Calculated properties

| Compound | Symmetry | System | Theory | Result | experimental value |
|---|---|---|---|---|---|
| ScTeSe4(1 0 0) surface | No. 12 | - | r²SCAN+rVV10 | work function Φ 6.2 eV | - |
| NaCoPO4 | Pnma | - | r²SCAN+rVV10 | maximum local moment m_max 2.54 Bohr magnetons; magnetization 0.00 T; min(E_non-FM) − E_FM -9 meV per magnetic atom | - |
| Rh7Er3P4(1 1 1) surface | No. 12 | - | r2SCAN | work function Φ 3.9 eV | - |
| bismuth triselenide | No. 12 | interstitial aluminum atom (Al_i) | the study of a defect (r²SCAN+rVV10, against HSE06's band edges) | defect formation energy at mid-gap under the most favorable growth conditions 0.52 eV; interstitial formation energy at mid-gap (elemental reference) -1.57 eV | - |
| Sc2CoIn | P4/mmm | neutral Sc vacancy, Sc-rich | r2SCAN | ΔE_f 2.5 eV | - |
| InGa7As8 | F-43m | - | a search for surface states (r²SCAN) | computed intrusion of empty surface bands into the bulk gap 0.00 eV; computed intrusion of filled surface bands into the bulk gap 0.00 eV; computed energy range of the band gap covered by surface states 0.00 eV | - |
| Pd4Se(1 1 2) surface | No. 114 | - | r2SCAN | surface energy 1.1 J/m^2 | - |
| Ti15Cu8SbO40 | No. 1 | - | HSE06 | computed band gap 1.3 eV | - |
| K3DyAs2S8 | C2/c | - | r²SCAN+rVV10 | volume per atom 27 Å^3/atom | - |
| Ag2Te4O11 | No. 2 | - | HSE06 | computed minimum vertical gap between the valence and conduction bands 2.95 eV | - |
| AlScCa3Si3O12 | No. 206 | - | r²SCAN+U | density 3.56 g/cm3; signed distance to the hull of all other phases (positive above) 11 meV/atom | - |
| Mo2N | P63/mmc | (10-10) surface | r2SCAN | surface energy 2.9 J/m^2 | - |
| NbSn8Pb7Te16 | No. 8 | - | r²SCAN+rVV10 | density 7.25 g/cm3; signed distance to the hull of all other phases (positive above) 56 meV/atom; cohesive energy E_c 3.35 eV atom⁻¹; DOS at the Fermi level 0.00 per eV per atom | - |
| indium monotelluride-I | - | - | r²SCAN+rVV10 | compression modulus 25 GPa | bulk modulus 28.7 GPa (high-pressure diffraction) |
| LaCrTeO6 | P-31c | - | r²SCAN+U | shear modulus G 60 GPa; modulus of elasticity 158 GPa | - |
| PdLa5Se4 | No. 139 | - | r²SCAN+rVV10 | compression modulus 73 GPa | - |
| Ag2SrSe2(10-11) surface | No. 164 | - | r2SCAN | valence band maximum below the vacuum level 4.6 eV | - |
| SnIn2ZnO6 | No. 73 | - | G0W0 with spin-orbit coupling | computed band gap 3.0 eV | - |
| Sr8Ba7KO16 | No. 12 | - | r²SCAN0 | formation energy -2.7 eV atom⁻¹ | - |
| PdZr2Sb3 | No. 115 | - | r2SCAN | density 8.02 g/cm3; signed distance to the hull of all other phases (positive above) 88 meV/atom; cohesive energy E_c 4.51 eV atom⁻¹; DOS at the Fermi level 0.46 per eV per atom | - |
| Bi4SeS5(0 0 1) surface | No. 12 | - | r2SCAN | non-dissociative H2 adsorption energy with the r2SCAN functional -0.06 eV | - |
| sodium aluminum molybdate | No. 15 | - | HSE06 | computed band gap 5.3 eV | optical gap 4.5 eV (monoclinic, ceramic, diffuse reflectance) |
| Ag18Bi5HfSe18 | P1 | - | r²SCAN+rVV10 | volume per atom 23 Å^3/atom | - |
| HgMgO2 | No. 166 | - | DD-RSH-CAM with spin-orbit coupling | computed band gap 4.2 eV | - |
| Co23B6 | Fm-3m | - | r2SCAN | density 8.45 g/cm3; signed distance to the hull of all other phases (positive above) 34 meV/atom; cohesive energy E_c 5.11 eV atom⁻¹; DOS at the Fermi level 0.78 per eV per atom | - |
| ZrTi4TaN8 | Amm2 | neutral N vacancy | r2SCAN | change in net magnetic moment per vacancy 0.00 Bohr magnetons | - |
| Fe3Si2O8 | P21/c | - | r2SCAN | elongation ratio of the Wulff shape 1.29; flatness of the Wulff construction 1.05; largest {hkl} Wulff area fraction 29 %; mean specific surface energy of the Wulff polyhedron 0.84 J/m^2; formation energy of a 5 nm nanoparticle -2.113 eV atom⁻¹; particle sphericity from the Wulff construction 0.908 | - |
| Ba2ZnSe3 | Pnma | - | a learned potential, on slabs that it relaxed and DFT didn't | weighted surface energy ⟨γ⟩ from the Wulff construction (slabs optimised with an ML potential, not with DFT) 0.559 J/m^2; fractional contribution of the dominant facet family to the Wulff surface area, using MLFF-relaxed rather than DFT-relaxed slabs 32 %; equilibrium morphology flatness from MLFF-optimised slabs without DFT re-optimisation 1.04; elongation of the Wulff polyhedron based on surface slabs relaxed by a machine-learned force field instead of DFT 1.07; Wulff shape sphericity (MLIP-relaxed slabs, no DFT relaxation) 0.92 | - |
| Sn3BaO4 | No. 190 | temperature: 300 | PET-MAD, anharmonic (SCPH), on a structure that the potential relaxed and DFT didn't | σ^A (300 K, SCPH, MLIP, no zero-point motion) 0.22 | - |
| IrBiO4 | No. 14 | - | r²SCANh | total magnetic moment per atom 0.0 μB per atom | - |
| GaBiSe | No. 62 | - | r²SCAN+rVV10 | computed band gap 0.8 eV | - |
| KCdCl3 | Pnma | (010) surface | r²SCAN+rVV10 | surface energy 0.4 J/m^2 | - |